Calculated properties

With HSE06, we obtain for orthorhombic LaAl [Cmcm] a volume of 26.7 Å³/atom.
Calculations on orthorhombic KPbF<sub>2</sub>Br [Cmcm] with HSE06 yield a volume of 23.4 Å³/atom.
With HSE06, we obtain for orthorhombic Ti<sub>3</sub>V<sub>2</sub>Mo [Cmmm] (remark: not the ground state; doubtful) a volume of 15.3 Å³/atom.
With SevenNet-0 (machine-learned potential), we obtain for monoclinic ordered Ti<sub>4</sub>Al<sub>1.5</sub>Ga<sub>1.5</sub> [C2/m] a volume of 16.5 Å³/atom.
Calculations on orthorhombic Ba<sub>6</sub>Au<sub>3</sub>Sb<sub>2</sub>As [Immm] with r2SCAN+D4 yield a volume of 33.6 Å³/atom.
Calculations on tetragonal In<sub>2</sub>AlAsSb<sub>2</sub> [I-4m2] with r2SCAN+rVV10 yield a volume of 30.5 Å³/atom.
Calculations on hexagonal LuTeH [P-6m2] with GGA-PBEsol yield a volume of 17.5 Å³/atom.
Calculations on tetragonal AgHg<sub>2</sub>BSe<sub>4</sub> [I-4] with r²SCAN yield a volume of 24.2 Å³/atom.
Calculations on tetragonal Co<sub>3</sub>Ni [I4/mmm] with EAM (force field) yield a volume of 11.1 Å³/atom.
With r²SCAN, we obtain for orthorhombic BaCaSn [Pnma] a volume of 38.1 Å³/atom.
With TPSS, we obtain for orthorhombic PtAlO<sub>4</sub> [Pmmm] a volume of 10.2 Å³/atom.
With r²SCAN, we obtain for triclinic Y<sub>3</sub>GaSe<sub>4</sub>S<sub>2</sub> [P1] a volume of 25.1 Å³/atom.
Calculations on monoclinic La<sub>2</sub>Cu<sub>2</sub>Al<sub>3</sub>Ga<sub>3</sub> [C2] with GGA-PBEsol yield a volume of 18.8 Å³/atom.
Calculations on YMnNiGe2 [I-4m2] with SevenNet-0 (machine-learned potential) yield a volume of 16.6 Å³/atom.
With r2SCAN+D3(BJ), we obtain for orthorhombic AuAlS<sub>2</sub> [Ibam] a volume of 21.2 Å³/atom.
Calculations on tetragonal SrMg<sub>2</sub>Ir<sub>2</sub> [I4/mmm] with GGA-PBEsol yield a volume of 20.9 Å³/atom.
Calculations on monoclinic ordered Al<sub>0.375</sub>In<sub>0.625</sub>P [C2/m] with r²SCAN yield a volume of 19.4 Å³/atom.
With r²SCAN, we obtain for cubic LiLuPtGe [F-43m] a volume of 16.5 Å³/atom.
With r²SCAN, we obtain for orthorhombic V<sub>2</sub>AlFe<sub>5</sub> [C222] (remark: doubtful) a volume of 12.4 Å³/atom.
Experiment gives ScAs (Fm-3m) a volume of 20.39 Å³/atom (diffraction). Calculations on rock-salt ScAs with SOGGA yield a volume of 19.7 Å³/atom.
With GGA-PBEsol, we obtain for cubic TiRhCoZn [F-43m] a volume of 12.7 Å³/atom.
With r2SCAN+D3(BJ), we obtain for monoclinic PdInF<sub>6</sub> [C2/m] a volume of 13.6 Å³/atom.
Calculations on tetragonal PtPdAuGa [P4mm] with HSE12s yield a volume of 15.3 Å³/atom.
In experiments on SnS (Pnma), the volume is 24.31 Å³/atom (diffraction). With GGA-PBEsol, we obtain for orthorhombic SnS [P2<sub>1</sub>2<sub>1</sub>2<sub>1</sub>] a volume of 24.1 Å³/atom.
As measured, ThZn4 (I4/mmm) has a volume of 18.91 Å³/atom (diffraction). Calculations on ThZn4 [I4/mmm] with PET-OMat-S (machine-learned potential) yield a volume of 19.0 Å³/atom.
Calculations on triclinic Zn<sub>2</sub>Cd<sub>4</sub>S<sub>5</sub>Se [P1] with Stillinger-Weber (force field) yield a volume of 23.6 Å³/atom.
Calculations on monoclinic Ba<sub>6</sub>Sr<sub>2</sub>Mg [Cm] with PET-MAD-S 1.6 (machine-learned potential) yield a volume of 56.0 Å³/atom.
Calculations on orthorhombic LaTaN<sub>2</sub>O [Fmmm] with HSE06 yield a volume of 13.0 Å³/atom.
With r²SCAN, we obtain for orthorhombic LaScHfPt<sub>2</sub> [F222] a volume of 22.9 Å³/atom.
With r²SCAN, we obtain for AlS [Fm-3m] a volume of 17.1 Å³/atom.
With r²SCAN, we obtain for monoclinic YBiMo<sub>2</sub>N<sub>6</sub> [C2/c] a volume of 15.5 Å³/atom.
Calculations on monoclinic Lu<sub>4</sub>Te<sub>2</sub>SeS [P2/m] with PET-OMAD-S (machine-learned potential) yield a volume of 23.6 Å³/atom.